HSEsol run on CdGeN2, (11-20)-oriented film, ~8 Å thick, indexed on the ordered crystal's axes, outermost Cd replaced by Pb finished: theoretical band gap = 1.43 eV
HSE06 hybrid DFT run on ordered In0.75Ga0.25Se (Pm) finished: theoretical band gap = 1.12 eV
HSEsol run on InO4V (I41/a) finished: theoretical band gap = 3.03 eV
PBE0@PBE run on ordered Ge0.5Si0.5O2 (P21/c), (001) face, film 7.0 angstroms in thickness finished: theoretical band gap = 5.61 eV
GGA-PBEsol run on LaNiSi2 (Cmcm), (001) face, film 8.2 angstroms in thickness finished: theoretical band gap = 0.00 eV
r2SCAN+D3(BJ) run on AsBiSb6Se12 (Pm) finished: theoretical band gap = 0.16 eV
GGA-PBEsol run on O2Zr (Pca21), (100) face, film 10.5 angstroms in thickness finished: theoretical band gap = 3.55 eV; vs observed: bulk O2Zr (phase not stated): band gap = 5.8 eV (indirect)
AM05 run on ordered Si0.5Sn0.5 (Cm) finished: theoretical band gap = 0.00 eV
RPBE run on Al5Cu, (001)-oriented film, ~13 Å thick ({111} of the parent cubic lattice), outermost Al replaced by Pt finished: theoretical band gap = 0.00 eV
PW91 run on MgZn3O4 (Pm-3m) finished: theoretical band gap = 1.10 eV; vs observed: Mg0.25Zn0.75O (alloy, wurtzite, P63mc): band gap = 3.8 eV (film, 300 K, optical absorption)
HSE03 run on SbScSeTe2 (R3m), two-dimensional (2D) nanosheet, 3L finished: theoretical band gap = 0.00 eV
PBE0@PBE run on ordered Mg0.5Zn0.5Se (P3m1), (11-20) face, film 8.2 angstroms in thickness finished: theoretical band gap = 4.11 eV
HSE06@PBE run on ordered Ga0.75In0.25N (Cm), (010) face, film 8.3 angstroms in thickness finished: theoretical band gap = 2.10 eV; vs observed: Ga0.75In0.25N (alloy, P63mc): band gap = 2.55 eV (film, 105 nm, 295 K, optical transmission)
GGA-PBEsol run on AlSc2Zn (Fm-3m), (110) face, film 4.7 angstroms in thickness finished: theoretical band gap = 0.00 eV
LAK run on GeSb2SeTe3 (R3m) finished: theoretical band gap = 0.26 eV
GGA-PBE run on AgAl (P4/mmm) finished: theoretical band gap = 0.00 eV
PBE+rVV10L run on 1T'-MoTe2, two-dimensional (2D) nanosheet, thickness 1 layer finished: theoretical band gap = 0.00 eV; vs observed: MoTe2 (1T', P21/m): optical gap = 0.06 eV (monolayer, mechanically exfoliated, approximate, FTIR absorption)
GGA-PBEsol run on GeHfO4 (Cmmm), (100) face, film 6.5 angstroms in thickness finished: theoretical band gap = 1.76 eV
HSE06@PBE run on WS2 (P63/mmc), sheet, 2 layers finished: theoretical band gap = 1.88 eV; vs observed: WS2 (2H monolayer, P63/mmc): optical gap = 1.95 eV (monolayer, film, 280 K, photoluminescence)
PBE0 run on corundum (Al2O3) finished: theoretical band gap = 8.75 eV; vs observed: band gap = 8.8 eV (α (sapphire))
GGA-PBE run on AuCSr2 (Cmcm), (001) face, film 12.5 angstroms in thickness finished: theoretical band gap = 0.00 eV
SCC-DFTB (tight binding) run on 4H-Ag (P63/mmc), (0001) face, film 16.4 angstroms in thickness finished: theoretical band gap = 0.00 eV; vs observed: bulk Ag (phase not stated): band gap = 0 eV (a metal, no gap)
PBEsol+D3(BJ) run on ordered In0.75Ga0.25Se0.5S0.5 (P3m1) finished: theoretical band gap = 0.38 eV
PBEsol+D3(BJ) run on ordered In0.75Ga0.25N (Cm), (010) face, film 5.2 angstroms in thickness finished: theoretical band gap = 0.43 eV